Calculations on trigonal Fe7SnAl4 (#164) with MACE-MPA-0 (machine-learned potential) yield a C44 of 62.98 GPa, a Hill-averaged Poisson ratio of 0.299, an isotropic aggregate VP of 6.067 km/s, a transverse wave speed cT in a polycrystalline solid of 3.248 km/s and a ΘD (elastic) of 460.6 K.

Calculations on rock-salt strontium monoxide with vdW-DF2 yield a C44 of 56.91 GPa, a Hill-averaged Poisson ratio of 0.218, an isotropic aggregate VP of 5.893 km/s, a transverse wave speed cT in a polycrystalline solid of 3.538 km/s and a ΘD (elastic) of 441.6 K. As measured, it has a C44 of 56 GPa (single crystal, single-crystal ultrasonics), a Poisson's ratio of 0.21 (cubic, polycrystal, 293 K), a longitudinal speed of sound of 5.761 km/s (240 K, Hill average of single-crystal elastic constants), a transverse speed of sound of 3.49 km/s (240 K, Hill average of single-crystal elastic constants) and a Debye temperature of 438.1 K (rock salt, 298 K, from elastic constants, Hill average of single-crystal elastic constants, ultrasonic pulse).

Calculations on Cu2AlIn5P4S4 (I-42m) with MACE-MPA-0 (machine-learned potential) yield a C44 of 38.69 GPa, a Hill-averaged Poisson ratio of 0.320, an isotropic aggregate VP of 4.921 km/s, a transverse wave speed cT in a polycrystalline solid of 2.530 km/s and a ΘD (elastic) of 294.6 K.

With MACE-MPA-0 (machine-learned potential), we obtain for hexagonal WMoCo6 (#187) a C44 of 109.0 GPa, a Hill-averaged Poisson ratio of 0.279, an isotropic aggregate VP of 6.230 km/s, a transverse wave speed cT in a polycrystalline solid of 3.451 km/s and a ΘD (elastic) of 506.0 K.

Calculations on tetragonal Rh3CuAl4 (#123) with SevenNet-0 (machine-learned potential) yield a C44 of 44.86 GPa, a Hill-averaged Poisson ratio of 0.406, an isotropic aggregate VP of 5.356 km/s, a transverse wave speed cT in a polycrystalline solid of 2.126 km/s and a ΘD (elastic) of 301.5 K.

Calculations on BeCaO2 (I-42d) with PET-OMat-S (machine-learned potential) yield a C44 of 76.71 GPa, a Hill-averaged Poisson ratio of 0.349, an isotropic aggregate VP of 7.254 km/s, a transverse wave speed cT in a polycrystalline solid of 3.495 km/s and a ΘD (elastic) of 535.2 K.

Calculations on trigonal Mg2Y3Ga (#164) with SevenNet-l3i5 (machine-learned potential) yield a C44 of 14.83 GPa, a Hill-averaged Poisson ratio of 0.335, an isotropic aggregate VP of 4.143 km/s, a transverse wave speed cT in a polycrystalline solid of 2.063 km/s and a ΘD (elastic) of 234.2 K.

Calculations on tetragonal HfCr2In (#123) with DFT-r2SCAN (remark: not the ground state) yield a C44 of 99.28 GPa, a highest spin magnetic moment among all atomic sites of 2.731 μB, a Hill-averaged Poisson ratio of 0.234, an isotropic aggregate VP of 4.603 km/s, a transverse wave speed cT in a polycrystalline solid of 2.713 km/s and a ΘD (elastic) of 346.6 K.